DFT results

| Compound | Symmetry | Case | Method | Remark | Theoretical bandgap [eV] | experimental value |
|---|---|---|---|---|---|---|
| Ga3Al3As5Sb | P3m1 | -2% biaxial strain in the (0001) plane | GGA-PBE | - | 0.00 | - |
| tetragonal AlNi6Fe | P4/mmm | - | r2SCAN+rVV10 | - | 0.00 | - |
| B3Al2Sb5 | I-4m2 | - | r2SCAN0 | - | 1.43 | - |
| monoclinic zinc metavanadate | C2 | +2.4% biaxial strain in the (001) plane, other dimensions held | PBE0 | doubtful: this method may have relaxed the cell to another structure than the given one | 4.74 | unstrained ZnV2O6 (C2/m): band gap = 2.09 eV (powder, diffuse reflectance) |
| layered lithium cobalt oxide | R-3m | - | HSE | - | 4.06 | - |
| SnGe2Se2Te | P3m1 | - | HSE | - | 0.54 | - |
| tetragonal Cd3Be2S4Te | I-4m2 | - | HSE | - | 1.35 | - |
| orthorhombic ordered InP0.4As0.6 | Imm2 | +1.5% biaxial strain in the (010) plane | HSE | - | 0.53 | InP0.4As0.6 (alloy, F-43m): band gap = 0.79 eV (film, 77 K, photoluminescence) |
| tetragonal ordered In0.5Al0.5P | P-4m2 | -1% biaxial strain in the (001) plane | rSCAN | - | 1.82 | In0.5Al0.5P (alloy, F-43m): smallest direct gap = 2.61 eV (film, 6e+17 carriers per cm³, p-type cladding layer in laser structure, photoreflectance) |
| trigonal ordered WS1.5Se0.5 | P3m1 | +1% biaxial strain in the (0001) plane | HSE06@PBE | - | 1.26 | - |
| monoclinic Ga2InYO6 | Cm | +1.2% uniaxial strain along [100] | GGA-PBE | - | 1.95 | - |
| monoclinic ordered Ge0.8125Si0.1875 | Cm | -1% uniaxial strain along [010] | GGA-PBE | doubtful: the gap is so narrow that the bands may be crossed or inverted | 0.14 | - |
| trigonal AlGa2P2Sb | P3m1 | - | r²SCAN | - | 0.33 | - |
| fcc palladium | - | +0.5% uniaxial strain along [111] | GGA-PBE | - | 0.00 | unstrained Pd (Fm-3m): band gap = 0 eV (a metal, no gap) |
| W3MoS7Se | P3m1 | - | SCAN | - | 0.85 | - |
| tetragonal Ti2SnPb3O9 | P4mm | -1.5% biaxial strain in the (001) plane, other dimensions held | GGA-PBE | - | 1.50 | - |
| rhombohedral alumina | R3m | +1.6% uniaxial strain along [0001] | LDA | - | 4.36 | unstrained Al2O3 (α, R-3c): band gap = 8.7 eV (single crystal) |
| orthorhombic SnGeSi2O8 | Cmmm | - | GGA-PBEsol | - | 2.15 | - |
| β-cristobalite silica | I-42d | - | GW (G0W0@PBE) | - | 8.85 | SiO2 (amorphous): band gap = 9.1 eV |
| monoclinic W2GaCuO8 | P2 | - | r²SCAN | - | 0.67 | - |
| rutile titanium dioxide | P42/mnm | - | r2SCANh | - | 3.03 | band gap = 3.0 eV (rutile) |
| orthorhombic ordered Hf0.5Zr0.5As2 | Pmn21 | - | GGA-PBE | - | 0.00 | - |
| orthorhombic SnTi2SiO8 | Pmmm | at 4 GPa | vdW-DF-C09 | - | 1.22 | - |
| monoclinic In2CdMgSc2O8 | Pm | - | GGA-PBE | - | 1.70 | - |
| rhombohedral NbTaLi2O6 | R3 | +2.4% biaxial strain in the (0001) plane | HSE06@PBE | - | 5.46 | - |
| Al3RhN | Pm-3m | on the lattice of Fe3RhN | GGA-PBEsol | - | 0.00 | - |
| monoclinic AlGa5PAs5 | Pm | - | GGA-PBE | - | 0.55 | - |
| cubic perovskite cesium cadmium fluoride | - | on the lattice of CsHgF3 | HSE | - | 5.25 | - |
| orthorhombic Y2GaAs3 | Cmcm | at 6 GPa | WC | - | 0.00 | - |
| orthorhombic NbTa2Si6 | C222 | on the lattice of Ta2NbGe6 | GGA-PBE | - | 0.00 | - |
| tetragonal Ti2PbSrO6 | I4mm | -1.5% uniaxial strain along [001] | GGA-PBE | - | 1.88 | Pb0.5Sr0.5TiO3 (alloy): optical gap = 3.55 eV (film) |
| rhombohedral TiHfPb2O6 | R3m | - | HSE | doubtful: the step to a band edge, which was taken from another method's bands, may not hold here | 4.16 | - |